Simulation summary

When GaAlIn₂O₆ (Pm) is calculated with PBE, the energy of formation is -1.95 eV/atom.
We ran vdW-DF on MoWTa₂ (C2/m) (remark: doubtful: it includes the strain energy of another functional's geometry) and found that its energy of formation is -0.04 eV/atom.
We ran rSCAN on NbSe₂ (P6₃/mmc) (remark: doubtful: it includes the strain energy of another functional's geometry) and found that its energy of formation is -0.96 eV/atom.
When Ga₅InTe₅Se (Cm) is calculated with PBE+D3(BJ), the energy of formation is -0.34 eV/atom.
We ran PBE on a sheet of α-GeSe (Pnma) (1 layer) (remark: doubtful: it includes the strain energy of another functional's geometry) and found that its energy of formation is -0.21 eV/atom.
When Nb₂Ta₂CN₃ (C2/m) is calculated with PBE (remark: doubtful: it includes the strain energy of another functional's geometry), the energy of formation is -1.05 eV/atom.
When AlGaS₃ (Cm) is calculated with r2SCAN (remark: doubtful: it includes the strain energy of another functional's geometry), the energy of formation is -0.96 eV/atom.
We ran PET-OMat-S (machine-learned potential) on MoZrSeTe₃ (Pm) (remark: doubtful: it includes the strain energy of another functional's geometry) and found that its energy of formation is -0.57 eV/atom.
When Cu₃Ag₂Ni (C2/m) is calculated with PBEsol, the energy of formation is 0.14 eV/atom.
We ran rev-vdW-DF2 on HfBr₄ (P2/c) and found that its energy of formation is -1.67 eV/atom. In the lab, HfBr4 (cubic, Pa-3) shows a formation enthalpy of -766.1 kJ/mol (298 K).
We ran PW91 on TiHfSi₂ (P2₁/m) (remark: doubtful: it includes the strain energy of another functional's geometry) and found that its energy of formation is -0.74 eV/atom.
We ran PBE on Pb₂TlCsBr₆ (Pmn2₁) and found that its energy of formation is -1.21 eV/atom.
We ran WC on Sr2InSbN4 (C2/m) (remark: doubtful: it includes the strain energy of another functional's geometry) and found that its energy of formation is -0.50 eV/atom.
When Sc2AlGaO6 (R3) is calculated with MACE-MPA-0+D3(BJ) (machine-learned potential), the energy of formation is -3.18 eV/atom.
When alpha-SnO (P4/nmm) is calculated with PBE+D3(BJ), the energy of formation is -1.34 eV/atom. Experiment gives it a formation enthalpy of -285.8 kJ/mol (298 K).
When baddeleyite (ZrO₂) is calculated with PBEsol, the energy of formation is -3.52 eV/atom. In experiments on ZrO2 (P21/c), the formation enthalpy is -1101 kJ/mol (at 298.15 K).